Cu (331) (Fm-3m), unreconstructed, vicinal to (111) | LDA on rescaled PBEsol geometries (remark: not checked against measurements) | WF 4.81 eV; vs lab value: Cu (Fm-3m): work function = 4.7 eV (photoelectric)
Rh2Si (012) (Pnma), outer planes as cut: Rh/Rh/Rh/Rh at depths of 0.0/0.1/0.7/0.8 Å, axes: 5.5 × 3.9 × 7.4 Å | optB88-vdW//rev-vdW-DF2 (remark: not checked against measurements) | WF 4.92 eV
Ir (100) (Fm-3m), 15.4 Å slab, relaxed in the 1×1 cell, cut between atomic planes 1.92 Å apart | r2SCAN | WF 5.65 eV; vs lab value: Ir (fcc, Fm-3m): work function = 5.67 eV ((100) face, field emission retarding potential)
AlRh (111) (Pm-3m), outer planes as cut: Al/Rh/Al/Rh at depths of 0.0/0.9/1.7/2.6 Å | RPBE//rev-vdW-DF2 (remark: not checked against measurements) | WF 4.38 eV
Al3Zr (112) (I4/mmm), outer planes as cut: Al2/AlZr/Al2/AlZr at depths of 0.0/0.7/1.3/2.0 Å, axes: 4.0 × 4.0 × 17.3 Å | rev-vdW-DF2 (remark: not checked against measurements) | WF 4.35 eV; vs lab value: Al3Zr (phase not stated): work function = 3.31 eV (1400 K, approximate)
Pd2Si (10-10) (P-62m), outer planes as cut: Pd/Si/Pd/Pd at depths of 0.0/0.4/0.7/1.9 Å | r2SCAN+rVV10//rev-vdW-DF2 (remark: not checked against measurements) | WF 4.68 eV; vs lab value: Pd2Si (P-62m): work function = 5.1 eV
Al2Pt (331) (Fm-3m), outer planes as cut: Al/Pt/Al/Al at depths of 0.0/0.3/0.7/1.4 Å | RPBE//rev-vdW-DF2 (remark: not checked against measurements) | WF 4.29 eV
TaAl3 (103) (I4/mmm), outer planes as cut: Al/Ta/Al/Al at depths of 0.0/0.6/1.1/1.7 Å, axes: 3.8 × 3.8 × 8.6 Å | r2SCAN+rVV10//rev-vdW-DF2 (remark: not checked against measurements) | WF 4.50 eV; vs lab value: TaAl3 (phase not stated): work function = 3 eV (1500 K, approximate)
Al2Cu (310) (I4/mcm), outer planes as cut: Al/Al/Al/Al at depths of 0.0/0.1/1.3/1.4 Å, axes: 6.0 × 6.0 × 4.9 Å | optB88-vdW//rev-vdW-DF2 (remark: not checked against measurements) | WF 4.08 eV
Ru (30-31) (P6_3/mmc), unreconstructed, terrace ending in a close pair of planes, vicinal to (10-10), lowest-energy edge termination in PBEsol, whose least coordinated atom is Ru with 8 neighbours | RPBE on rescaled PBEsol geometries (remark: not checked against measurements) | WF 4.63 eV; vs lab value: Ru (hexagonal close packed, P63/mmc): work function = 4.71 eV
AlMo3 (110) (Pm-3n), outer planes as cut: Mo2/Al2/Mo2/Mo2 at depths of 0.0/0.9/1.8/2.6 Å | rev-vdW-DF2 (remark: not checked against measurements) | WF 4.11 eV
TiN (553) (Fm-3m), unreconstructed, vicinal to N-ended (111), second lowest-energy edge termination in PBEsol at midway chemical potentials, whose least coordinated atom is N with 2 neighbours, with 0.33 more N atoms per period than the crystal and its terraces would have | RPBE on rescaled PBEsol geometries (remark: not checked against measurements) | WF 7.01 eV; vs lab value: TiN (Fm-3m): work function = 3.74 eV (approximate value)
RhSi (101) (Pnma), outer planes as cut: Si/Rh2/Rh2/Si at depths of 0.0/0.2/1.9/2.2 Å, axes: 5.6 × 3.1 × 6.4 Å | optB88-vdW//rev-vdW-DF2 (remark: not checked against measurements) | WF 4.74 eV
TiSi (101) (Pnma), outer planes as cut: TiSi/Si/Si/Si at depths of 0.0/0.4/1.2/1.5 Å, axes: 6.5 × 3.6 × 5.0 Å | RPBE//rev-vdW-DF2 (remark: not checked against measurements) | WF 4.21 eV
1 ML pseudomorphic Ta/Mo(110) | r2SCAN+rVV10 (remark: the added element's arrangement is assumed) | WF 4.97 eV
Zn/Al(111) surface alloy with 0.25 ML Zn in the top layer | r2SCAN+rVV10 (remark: the added element's arrangement is assumed) | WF 4.08 eV
NiSi2 (331), fluorite structure, unreconstructed, terrace ending in a whole Si-Ni-Si layer, vicinal to (111), lowest-energy edge termination in PBEsol at midway chemical potentials, whose least coordinated atom is Ni with 6 neighbours, stoichiometric | r2SCAN+rVV10 on rescaled PBEsol geometries (remark: not checked against measurements) | WF 4.82 eV
TiAl3 (110) (I4/mmm), outer planes as cut: AlTi/Al2/AlTi/Al2 at depths of 0.0/1.4/2.7/4.1 Å, axes: 3.8 × 3.8 × 8.6 Å | r2SCAN+rVV10//rev-vdW-DF2 (remark: not checked against measurements) | WF 4.27 eV
VSi2 (10-13) (P6_222), outer planes as cut: Si2/V/Si2/Si at depths of 0.0/0.3/0.6/0.9 Å | RPBE//rev-vdW-DF2 (remark: not checked against measurements) | WF 4.29 eV; vs lab value: VSi2 (P6222): work function = 3.2 eV (298 K)
IrSi (111) (Pnma), outer planes as cut: Si/Ir/Si2/Ir at depths of 0.0/0.2/0.3/0.5 Å, axes: 5.6 × 3.3 × 6.3 Å | RPBE//rev-vdW-DF2 (remark: not checked against measurements) | WF 4.52 eV; vs lab value: IrSi (Pnma): work function = 5.08 eV (photoemission in UHV)
AlNi (Pm-3m), (100) crystal face, with Al as the outermost atomic layer,, unreconstructed | PBEsol (remark: not checked against measurements) | WF 4.04 eV
W (Im-3m), (9 9 -2) facet, unreconstructed, vicinal to (110) | r2SCAN+rVV10 on rescaled PBEsol geometries (remark: not checked against measurements) | WF 4.74 eV
TaSi2 (P6422), (10-10) surface, outer planes as cut: Si/Si2/Ta/Si2 at depths of 0.0/0.7/1.3/2.0 Å | optB88-vdW//rev-vdW-DF2 (remark: not checked against measurements) | WF 4.85 eV; vs lab value: TaSi2 (P6222): work function = 4.71 eV (298 K)
Ge/Co(0001) surface alloy with 0.25 ML Ge in the top layer | RPBE (remark: the added element's arrangement is assumed) | WF 4.50 eV